Within r2SCAN+rVV10, TiGaSe₃ in P2₁/m is found to have an energy of formation of -0.97 eV per atom.
Within DFT (r2SCAN), Y3Rh2IrIn3 in P-62m is found to have an absorption of a small sphere in water (400 to 700 nm) of 16 μm²/μm³ and an absorption of a small sphere in water (700 to 1350 nm) of 6.3 μm²/μm³.
AuPt₂Mg₆ in Immm was studied in DFT (r2SCAN), where its width of hyperbolic range equals 0.00 eV and its mean interband ε2 from 800 to 2500 nm equals 26.
Pa₂TlRb₃Se₆ in C2/m was studied in r2SCAN+rVV10, where its nearest neighbours (Pa–Se) equals 2.71 Å, its nearest neighbours (Tl–Se) equals 3.22 Å and its nearest neighbours (Rb–Se) equals 3.30 Å.
Al₂Au₄Hf in R-3m was studied in DFT (r2SCAN), where its states at the Fermi level equals 0.47 per eV per atom.
Within r2SCAN + SOC, HgCs₂Br₂F₂ in I4/mmm is found to have a valence spin splitting of 0.00 meV, a valence spin splitting coefficient α of 0.00 eV Å, a conduction spin splitting of 0.00 meV and a conduction spin splitting coefficient α of 0.00 eV Å.
Within r2SCAN+rVV10, Mn₃Cs₂Se₄ in Ibam is found to have a nearest neighbours (Mn–Se) of 2.52 Å and a nearest neighbours (Cs–Se) of 3.67 Å.
AgNi₃La₄ in Pmm2 was studied in DFT (r2SCAN), where its mean Bader charge (La) equals 1.17 e, its mean Bader charge (Ni) equals -1.17 e and its mean Bader charge (Ag) equals -1.18 e.
Within DFT (r2SCAN), Ga₂Sc in Imma is found to have a bulk modulus of 90 GPa.
SnPd₆Y in P4/mmm was studied in DFT (r2SCAN), where its elastic constant (C11) equals 210 GPa, its elastic constant (C12) equals 116 GPa, its elastic constant (C13) equals 124 GPa, its elastic constant (C33) equals 209 GPa, its elastic constant (C44) equals 76.7 GPa and its elastic constant (C66) equals 67.0 GPa.
Within DFT (r2SCAN), Ga₂NbZr₃C₂ in P3m1 (remark: metallic, and in good metals electrons carry most of the heat) is found to have an electronic thermal conductivity by Wiedemann Franz at 300 K of 15 W/(m K), a bulk over shear modulus of 1.51, a longitudinal sound speed of 6.38 km/s, a transverse sound speed of 3.79 km/s, a mean sound speed of 4.19 km/s, a Debye temperature of 492 K and a minimum lattice thermal conductivity of 1.2 W/(m K).
SnMg₅Y₆ in Cmmm was studied in DFT (r2SCAN), where its elastic constant (C11) equals 103 GPa, its elastic constant (C12) equals 3.8 GPa, its elastic constant (C13) equals 40.1 GPa, its elastic constant (C22) equals 101 GPa, its elastic constant (C23) equals 38.9 GPa and its elastic constant (C33) equals 66.9 GPa.
Within DFT (r2SCAN), Sr2RuIrO6 in R-3 is found to have a shear modulus of 67.3 GPa, a Young's modulus of 181 GPa, a Poisson ratio of 0.34, a density of 7.68 g/cm³, a hydrostatic bulk modulus of 188 GPa and a universal anisotropy index of 0.09.
Within r2SCAN+U, NiGeIrO₆ in P-31c is found to have a shear modulus of 84.8 GPa, a Young's modulus of 216 GPa, a Poisson ratio of 0.28, a density of 7.52 g/cm³, a hydrostatic bulk modulus of 150 GPa and a universal anisotropy index of 0.47.
Within hybrid DFT (HSE06), Bi₂Te₃ in R3m is found to have a computed band gap of 0.72 eV. Measurements on Bi2Te3 (rhombohedral tetradymite, R-3m) find a band gap of 0.13 eV (earlier experiments).
Within r2SCAN+rVV10 shifted to the HSE06 gap, SiOCl₂ in P-1 is found to have a refractive index at long wavelengths of 1.61, an electronic permittivity of 2.60, a refractive index at 589 nm of 1.63, a birefringence at long wavelengths of 0.098, a birefringence at 589 nm of 0.104 and a Abbe number of 59.
Within DFT (r2SCAN), Zn₂Ir₂W in Cmmm is found to have a mean Bader basin volume (W) of 12.5 Å³, a mean Bader basin volume (Ir) of 17.4 Å³ and a mean Bader basin volume (Zn) of 13.6 Å³.
C10H12N4OS in P-1 was studied in r2SCAN+rVV10, where its energy above hull equals 246 meV/atom, its cohesive energy equals 4.72 eV/atom and its density equals 1.52 g/cm³.
Within DFT (r2SCAN), Sn₃NiSr in Pmn2₁ is found to have a quadrupole coupling size (Ni) of 14.4 MHz and a highest NQR line (Ni) of 7.37 MHz.
Within r2SCAN+rVV10, CrY₂K₃Se₆ in C2/m is found to have a mean spins with what they induce (Cr) of 3 μB.
Pb₂NaCs₃F₉ in P-3m1 was studied in DFT (r2SCAN), where its field gradient Vzz (Na) equals 0.13 ×10²¹ V/m², its field gradient's asymmetry (Na) equals 0.00, its quadrupole coupling size (Na) equals 0.338 MHz, its highest NQR line (Na) equals 0.169 MHz, its field gradient Vzz (Pb) equals -2.07 ×10²¹ V/m² and its field gradient's asymmetry (Pb) equals 0.00.
Y2NiAl7 in I41md was studied in DFT (r2SCAN), where its colour CIELAB (L*) equals 81, its colour CIELAB (a*) equals 1, its colour CIELAB (b*) equals 2 and its colour CIELAB (C*) equals 2.
Within DFT (r2SCAN), Mg2MnRh9 in P4/mmm is found to have a site moments (Mn) of 3.77 μB.
ZnCs₂S₂ in Ibam was studied in r2SCAN+rVV10, where its electron mass (along c) equals 0.28 m_e, its electron mass (along a) equals 0.30 m_e and its electron mass (along b) equals 0.31 m_e.
RuCuBaO₅ in P-1 was studied in DFT (r2SCAN), where its elastic constant (C24) equals 18.7 GPa, its elastic constant (C25) equals 22.4 GPa, its elastic constant (C26) equals -24.8 GPa, its elastic constant (C34) equals -41.5 GPa, its elastic constant (C35) equals 0.7 GPa and its elastic constant (C36) equals -5.3 GPa.
Within DFT (r2SCAN), Mn2GaCr3Se8 in R-3m is found to have an energy of formation of -0.84 eV per atom.
Co₄ZnCu₃O₁₂ in Im-3 was studied in r2SCAN+U, where its electrons per atom (filled shells, Cu 3d) equals 9.1, its band centre from the Fermi level (filled shells, Cu 3d) equals -4.20 eV, its electrons per atom (filled shells, Zn 3d) equals 10, its band centre from the Fermi level (filled shells, Zn 3d) equals -5.54 eV, its electrons per atom (filled shells, Co 3d) equals 7.1 and its band centre from the Fermi level (filled shells, Co 3d) equals -2.85 eV.
Y2Ir2Al in C2/c was studied in DFT (r2SCAN), where its elastic constant (C44) equals 32.7 GPa, its elastic constant (C55) equals 40.8 GPa, its elastic constant (C66) equals 38.6 GPa, its elastic constant (C15) equals -20.1 GPa, its elastic constant (C25) equals 11.3 GPa and its elastic constant (C35) equals 0.6 GPa.
Within DFT (r2SCAN), Al₃Ni₄V in P4/mmm is found to have a plasma frequency of 3.54 eV, a rms Fermi velocity of 3.33 ×10⁵ m/s, a resistivity times mean free path of 14.0 ×10⁻¹⁶ Ω m², a lowest plasma frequency of 3.54 eV, a highest plasma frequency of 3.55 eV and a resistivity times mean free path along best axis of 13.6 ×10⁻¹⁶ Ω m².
Within hybrid DFT (HSE06), Ga₄CdSb₄Se in R3m is found to have a computed band gap of 0.80 eV.
AlCu₂SrSi in Imm2 was studied in DFT (r2SCAN), where its elastic constant (C44) equals 48.6 GPa, its elastic constant (C55) equals 58.0 GPa and its elastic constant (C66) equals 32.8 GPa.
C₃H₇NO₇Zn in P2₁2₁2₁ was studied in r2SCAN+rVV10, where its mean Bader basin volume (N) equals 12.0 Å³, its mean Bader basin volume (H) equals 3.8 Å³, its mean Bader basin volume (Zn) equals 8.8 Å³, its mean Bader basin volume (C) equals 6.3 Å³ and its mean Bader basin volume (O) equals 15.7 Å³.